DFT results

Crystal & Space group & System & Theory & Calculated energy gap [eV] & expt. \\
\hline
MoNb2O8 & P1 & +2.4% biaxial strain in the (001) plane, other dimensions held & MN12-SX & 3.79 & - \\
As5In6Sb & P-4m2 & - & hybrid DFT (HSE06) & 0.19 & - \\
K3Ta2NbO9 & P-3m1 & - & hybrid DFT (HSE06) & 3.24 & - \\
Ru3Zr5 & P4/mmm & -2.25% uniaxial strain along [110] & hybrid DFT (HSE06) & 0.00 & - \\
Al2CuRh & P4/mmm & - & WC & 0.00 & - \\
AgMgSi2Sr & I-4m2 & - & hybrid DFT (HSE06) & 0.00 & - \\
AsNbRu & F-43m & - & hybrid DFT (HSE06) & 1.07 & - \\
HgS2Se2Zn3 & Pmm2 & - & hybrid DFT (HSE06) & 1.72 & - \\
CPb4Si3 & P3m1 & - & HSE12 & 0.00 & - \\
ordered In0.25Al0.75As & I-42m & - & hybrid DFT (HSE06) & 2.14 & - \\
CrV2W & P4mm & - & DFT (PBEsol) & 0.00 & - \\
N4TaTiV2 & Pmm2 & - & HSE12s & 0.00 & - \\
Al2CuY & Cmcm & - & DFT (r2SCAN) & 0.00 & - \\
Y3Sc2InN6 & C2/m & +1.2% uniaxial strain along [010] & HLE17 & 1.13 & - \\
elemental silicon & Ia-3 & at 4.5 GPa & hybrid DFT (HSE06) & 0.00 & Si (Ia-3) at ambient pressure: band gap 0.03 eV (far-infrared transmission) \\
tetragonal BaO2 & I4/mmm & -3% uniaxial strain along [100], other dimensions held & WC & 2.11 & - \\